Calculated properties

DFT-LDA gives Ca2CdO3 in P-3m1 a direction-averaged hole mass m_h (harmonic mean) of 0.793 m_e.
DD-r2SCANH predicts that Al1 H5 Na2 in P4/mmm has a calculated direct band gap of 4.864 eV.
DFT (PBEsol) gives Hf3 O8 V1 in R-3m a net magnetic moment μ of 0.08 μB/atom.
r2SCAN meta-GGA gives CsRb2IrO4 in I-4m2 a mean atomic volume of 21.0 Å³/atom.
WC predicts that CaCoAuSi2 in I-4m2 has a net magnetic moment μ of 0.21 μB/atom.
HSE06 hybrid DFT gives Ge6 S3 Se2 Te1 in Cm (biaxial ε_∥ = +2.4%, (001) plane) a calculated direct band gap of 0.472 eV.
DFT (PBEsol) gives Co4 Mo1 Rh1 Ru1 Ta1 in Amm2 (uniaxial strain ∥ [100]: +1.5%) a mean atomic volume of 12.4 Å³/atom.
DFT-LDA gives Al1 Au1 Se2 in R-3m an E_form of -0.48 eV atom⁻¹.
SevenNet-0 (machine-learned potential) predicts that Ag4 Cd2 Ge1 S8 Si1 in Pm has a mean atomic volume of 23.4 Å³/atom.
r2SCAN meta-GGA gives La4BiS7 in P-4m2 a mean atomic volume of 24.3 Å³/atom.
When ZnV2O4 (Fd-3m) is measured, the volume is 10.62 Å³/atom (diffraction). SevenNet-l3i5 (machine-learned potential) gives tetragonal spinel ZnV2O4 a mean atomic volume of 11.2 Å³/atom.
rMS-RPBEl predicts that B1 Ca1 Co3 Cu1 in P6/mmm (biaxial ε_∥ = +1.5%, (0001) plane) has a density of states within about 0.4 eV of the Fermi energy of 0.733 states/eV per atom, a DOS spin polarization near E_F of -54.66 % and a largest local spin magnetic moment μ_spin of 1.026 μ_B.
r2SCAN meta-GGA predicts that Cu1 Pd3 Pt2 in P4/mmm (+1.6% axial strain along [100] at fixed cross-section) has a density of states within about 0.2 eV of the Fermi energy of 1.450 states/eV per atom, an E_strained − E_unstrained of 3.455 meV atom⁻¹ and a uniaxial stress σ (positive in tension) of 4.595 GPa.
r2SCAN meta-GGA gives Cr1 Mn1 V6 in Cmmm a mean atomic volume of 12.6 Å³/atom.
BEEF-vdW gives Fe5 Ni4 Pt4 in I4/m (external pressure of 2 GPa) a net magnetic moment μ of 1.37 μB/atom.
PBEsol+U gives a 2D sheet of I1 N1 Zr1 an electron affinity χ of 4.01 eV.